When monoclinic K$_{2}$ZnCdSTe$_{2}$ (Cm) is calculated with DFT-HSE06, the calculated E$_{g}$ is 2.49 eV.
When Mg3ZnO4 (P4/nmm) (-2.25% biaxial strain in the (001) plane) is calculated with DFT-PBEsol, the strain energy E$_{s}$ is 10.47 meV atom⁻¹ and the average in-plane stress (σ$_{xx}$ + σ$_{yy}$)/2 (tensile > 0) is -8.175 GPa.
When TlTeH (P-1) (+0.8% biaxial strain in the (100) plane) is calculated with rVV10, the V/N is 30.1 Å^3/atom.
When rhombohedral Pt$_{5}$Ag$_{3}$ (R$\bar{3}$m) is calculated with EAM (force field), the compression modulus is 233 GPa.
We ran PBEsol+SOC on monoclinic Fe$_{4}$CoNiB$_{4}$ (C2/m) and found that its electronic DOS in a window of about ±0.4 eV centered on the Fermi energy is 0.946 states/eV per atom, its largest on-site spin moment is 1.622 μB and its maximum absolute site-resolved orbital moment m$_{orb}$ is 0.085 μB.
We ran DFT-PBEsol on tetragonal InAl$_{2}$P$_{2}$N (I$\bar{4}$m2) (remark: without LO-TO splitting) and found that its highest optical phonon frequency at Γ is 488 cm-1.
We ran r2SCAN+rVV10 on trigonal Sn$_{2}$ZrS$_{4}$Te$_{2}$ (P3m1) and found that its elastic constant C$_{33}$ is 30.41 GPa, its elastic constant C$_{44}$ is 8.02 GPa and its isotropic Poisson ratio (VRH) is 0.269.
When tetragonal Ca$_{2}$HfS$_{4}$ (I4/mmm) is calculated with DFT-HSE06, the calculated E$_{g}$ (direct) is 1.467 eV.
When orthorhombic RuPt$_{5}$ (Cmmm) is calculated with PET-OMat-S (machine-learned potential), the ΔE$_{f}$ is 0.02 eV atom⁻¹.
When hexagonal SrAuAs (P$\bar{6}$m2) is calculated with DFT-PBEsol, the lowest ω$_{opt}$(Γ) (< 0 if imaginary) is 54.43 cm-1.
When tetragonal PdIrGe (P4/nmm) is calculated with DFT-PBEsol, the Drude ħω_p (rms average over x, y and z) is 4.513 eV, the ab-plane unscreened plasma frequency is 4.821 eV, the unscreened plasma frequency along c is 3.823 eV, the ρ$_{0λ}$ averaged over transport directions is 10.85 10⁻¹⁶ Ω m², the basal-plane ρλ is 9.932 10⁻¹⁶ Ω m² and the ρλ along the c-axis is 13.33 10⁻¹⁶ Ω m².
When BaIrSiO6 (P312) (+1% uniaxial strain along [11-20]) is calculated with SevenNet-l3i5 (machine-learned potential), the V/N is 14.2 Å^3/atom.
We ran DFT-r2SCAN on trigonal Sc$_{2}$S (P$\bar{3}$m1) (under uniaxial strain of +3.6% in the [1$\bar{1}$00] direction) and found that its lowest ω$_{opt}$(Γ) (< 0 if imaginary) is 176.8 cm-1.
When tetragonal RuNiCuAl$_{2}$ (I4mm) (under uniaxial strain of -1.2% in the [110] direction) is calculated with DFT-HSE06, the calculated E$_{g}$ is 0.00 eV.
When ordered CuAlSe0.5S0.5Te (#5) (uniaxial strain ∥ [010]: +3%, transverse dimensions constant) is calculated with DFT-PBEsol, the strain energy E$_{s}$ is 5.479 meV atom⁻¹ and the axial stress under uniaxial loading (tensile positive) is 2.499 GPa.
When LaRhC2 (Amm2) is calculated with HSE12+SOC, the calculated E$_{g}$ is 0.00 eV.
When VAu4 (I4/mmm) (+1.5% biaxial strain in the (001) plane) is calculated with DFT-HSE06, the calculated E$_{g}$ is 0.00 eV.
We ran DFT-r2SCAN on monoclinic Ag$_{2}$CdGeTe$_{2}$Se$_{2}$ (C2) and found that its ΔE$_{f}$ is -0.28 eV atom⁻¹.
Measurements on CdTe (F-43m) find a band gap of 1.44 eV. When CdTe (P3m1) is calculated with DFT-HSE06, the calculated E$_{g}$ (direct) is 1.631 eV.
We ran DFT-r2SCAN on tetragonal MgCu$_{2}$SiSe$_{4}$ (I$\bar{4}$2m) and found that its ΔE$_{f}$ is -0.64 eV atom⁻¹.
We ran DFT-PBEsol on cubic Cs$_{2}$KYCl$_{6}$ (Fm$\bar{3}$m) and found that its lowest ω$_{opt}$(Γ) (< 0 if imaginary) is -45.87 cm-1, its average ε$_{∞}$ is 2.664, its orientationally averaged refractive index in the long-wavelength limit is 1.632 and its optical birefringence (extraordinary minus ordinary) is 0.000.
When KNO2 (rhombic) is measured, the formation enthalpy is -88.39 kcal/mol (298 K). When KNO2 (C2) is calculated with GAM, the ΔE$_{f}$ is -0.88 eV atom⁻¹.
When rhombohedral ordered PbS$_{0.4}$Se$_{0.6}$ (R$\bar{3}$m) is calculated with DFT (LDA), the compression modulus is 61 GPa.
We ran DFT-r2SCAN on hexagonal TiAu$_{2}$Al (P6$_{3}$/mmc) and found that its density is 11.29 g/cm³, its mean nearest-neighbour (NN) spacing is 2.676 angstrom, its a is 4.358 angstrom, its c is 8.387 angstrom and its mean distance between the titanium site and the 8 closest atoms is 2.853 angstrom.
We ran DFT-PBEsol on cubic TaIrSi (F$\bar{4}$3m) (-4.5% strain along [111], no Poisson relaxation) (remark: without LO-TO splitting) and found that its highest optical phonon frequency at Γ is 336 cm-1.
We ran DFT-HSE06 on cubic HfNb$_{2}$O$_{7}$ (Pa$\bar{3}$) (at p = 6 GPa) and found that its calculated E$_{g}$ (direct) is 5.817 eV.
Experiment gives unstrained TiCo2Al (Fm-3m) an ordered moment of 0.35 μB (for Co). We ran DFT-r2SCAN on L21 TiCo$_{2}$Al (under uniaxial strain of -1% in the [110] direction) and found that its electronic DOS in a window of about ±0.2 eV centered on the Fermi energy is 0.295 states/eV per atom, its average Fermi velocity is 4.500 10⁵ m/s, its spin polarization near E$_{F}$ is 99.10 %, its largest on-site spin moment is 0.812 μB, its strain energy E$_{s}$ is 1.203 meV atom⁻¹ and its axial stress under uniaxial loading (tensile positive) is -3.083 GPa.
When tetragonal MgAlNS (P4/mmm) is calculated with LAK, the V/N is 12.7 Å^3/atom.
When orthorhombic SrPtO$_{3}$ (Imma) is calculated with MACE-MPA-0 (machine-learned potential), the V/N is 13.1 Å^3/atom.
When tetragonal MgGa$_{2}$GeN$_{4}$ (I$\bar{4}$2m) (under uniaxial strain of -1% in the [001] direction) is calculated with DFT-HSE06, the V/N is 11.5 Å^3/atom.
Experiment gives Cu2InGaSe2S2 (alloy, I-42d) a band gap of 1.56 eV (nanostructure, 295 K, optical absorption). We ran DFT-HSE06 on orthorhombic Cu$_{2}$InGaSe$_{2}$S$_{2}$ (Fmm2) (under uniaxial strain of -0.75% in the [010] direction) and found that its calculated E$_{g}$ (direct) is 1.132 eV.
We ran DFT-r2SCAN on monoclinic NaIn$_{2}$GaI$_{4}$ (P2/m) (under uniaxial strain of +0.75% in the [001] direction) and found that its lowest ω$_{opt}$(Γ) (< 0 if imaginary) is 20.96 cm-1, its average ε$_{∞}$ is 5.963 and its orientationally averaged refractive index in the long-wavelength limit is 2.442.